MnOF (space group Pmn2₁); r2SCAN+U; atomic volume: 11.0 Å³ per atom
ThSr₂As₂Te (space group P3̄m1); r2SCAN+rVV10; total magnetic moment per atom: 0.00 Bohr magnetons per atom
AuKBr₂ (space group P2₁/c); r2SCAN+rVV10; total magnetic moment per atom: 0.00 Bohr magnetons per atom
LiF (space group Fm3̄m); PBEsol, quasi-harmonic to first order; αL (directional mean, 300 K, PBEsol): 37.8 10⁻⁶/K; average Grüneisen parameter at room temperature (PBEsol): 1.80; vs measured: linear thermal expansion coefficient 33.2 10⁻⁶/K (cubic, 298 K), Grüneisen parameter 1.63 (298 K)
ZrMnGe (space group P-62m); DFT-r2SCAN; total magnetic moment per atom: 0.96 Bohr magnetons per atom
NH₄SnI₅ (space group P4̄2m); DFT-r2SCAN; enthalpy of formation: -0.41 eV atom⁻¹
Cr₄UC₄ (space group I4/m); DFT-r2SCAN; atomic volume: 10.9 Å³ per atom
Heusler AlCu₂Sc; DFT-r2SCAN; rigidity modulus: 57 GPa; Young's modulus: 147 GPa
FeSr₄OS₄ (space group R3̄m); DFT-r2SCAN; total magnetic moment per atom: 0.00 Bohr magnetons per atom
Li₁₇PO₇ (space group I4mm); DFT-r2SCAN; enthalpy of formation: -1.62 eV atom⁻¹
TaRbF₆ (space group P4₂/mcm); DD-r2SCANH with spin-orbit coupling; minimum direct energy gap less the fundamental gap with the dielectric-dependent hybrid DD-r²SCANH: 0.00 eV
LiCsS (space group P4/nmm); r2SCANh; calculated minimum vertical gap between the valence and conduction bands: 3.54 eV; calculated density: 3.66 g/cm³; decomposition energy ΔEd (compound minus competing phases): -12 meV per atom